First-principles data

DFT-r2SCAN run on U-Hg compound UHg2 [P6/mmm], +3.6% biaxial strain in the (0001) plane finished: atomic volume = 24.3 Å3/atom [lab value: unstrained UHg2 (P6/mmm): volume 23.00 Å³/atom (diffraction)]
DFT-PBEsol run on Ag-Cu-In compound Ag2CuIn [P4/mmm] finished: atomic volume = 16.4 Å3/atom
rev-vdW-DF2 run on Mo3S7SnTe [P3m1] finished: atomic volume = 19.7 Å3/atom
SevenNet-l3i5 (machine-learned potential) run on Mn-Ga-Sn compound Mn4GaSn [Cmmm] (remark: doubtful: it relaxed to a cell whose proportions differ from the given one's by over 8%) finished: atomic volume = 13.8 Å3/atom
PET-OMat-S+D3(BJ) (machine-learned potential) run on C10H12N2O8S2 [P-1], +2% biaxial strain in the (001) plane finished: atomic volume = 10.4 Å3/atom [lab value: unstrained C10H12N2O8S2 (P-1): volume 10.53 Å³/atom (diffraction)]
BEEF-vdW run on Ba2IKO6 [Fm-3m] finished: atomic volume = 16.8 Å3/atom
HISS run on beta-zirconium monosilicide, +1.5% uniaxial strain along [100] finished: atomic volume = 17.4 Å3/atom [lab value: unstrained ZrSi (Cmcm): volume 17.49 Å³/atom (diffraction)]
DFT-r2SCAN run on vanadium molybdenum boride (VMoB3) [Amm2], Amm2 order with 39% unlike pairs finished: atomic volume = 8.8 Å3/atom
DFT-r2SCAN run on Ta-Ru-Fe-In compound TaRuFeIn [F-43m] finished: atomic volume = 15.0 Å3/atom
DFT-r2SCAN run on ordered In0.75Ga0.25As [Amm2], +4.5% biaxial strain in the (001) plane finished: atomic volume = 29.9 Å3/atom
r²SCAN+D3(BJ) run on F6NO2V [C2/m] (remark: doubtful) finished: atomic volume = 12.2 Å3/atom
DFT-r2SCAN run on high-temperature La2O6W, -1.5% biaxial strain in the (001) plane finished: atomic volume = 14.9 Å3/atom [lab value: unstrained La2O6W (Pmn21): volume 15.04 Å³/atom (298 K, diffraction)]